* potassium periodate (KIO4) [No. 13]: r2SCAN meta-GGA volume 16.1 Å³ per atom [experiment: KIO4 (I41/a): volume 17.49 Å³/atom (diffraction)]
* MgAu3 [I4/mmm]: DFT (PBE) volume 17.8 Å³ per atom [experiment: MgAu3 (Cmcm): volume 16.92 Å³/atom (diffraction)]
* Li3PtPb [No. 160]: r2SCAN meta-GGA volume 16.8 Å³ per atom
* BaMgN2H2 [No. 140]: HSE06 hybrid DFT volume 11.9 Å³ per atom
* CsRbS3 [No. 36]: r2SCAN+rVV10 volume 31.3 Å³ per atom
* SrPbTi2O6 [No. 146]: r2SCAN meta-GGA volume 12.2 Å³ per atom
* NaClF4 [No. 12]: r2SCAN meta-GGA volume 13.9 Å³ per atom
* BaSc(BO3)(CO3) [R3c]: DFT (PBE) volume 13.3 Å³ per atom
* lithium strontium aluminum fluoride (LiSAF): r2SCAN meta-GGA volume 12.7 Å³ per atom
* Ag2NiF8 [P-1]: r2SCAN+U volume 13.4 Å³ per atom
* Sr2NiIrO6 [No. 12]: r2SCAN+U volume 12.2 Å³ per atom
* manganese orthotitanate (Mn2TiO4) [No. 122]: r2SCAN+U volume 13.7 Å³ per atom [experiment: Mn2TiO4 (Fd-3m): volume 11.67 Å³/atom (diffraction)]
* titania (TiO2) [No. 64]: r2SCANh volume 13.6 Å³ per atom [experiment: TiO2 (P42/mnm): volume 10.40 Å³/atom (diffraction)]
* Cs2BeTeS [No. 46]: HSEsol volume 34.0 Å³ per atom
* CoRh2Pt2 [No. 139]: r2SCAN meta-GGA volume 13.9 Å³ per atom
* MgZrS2 [No. 156]: r2SCAN meta-GGA volume 17.6 Å³ per atom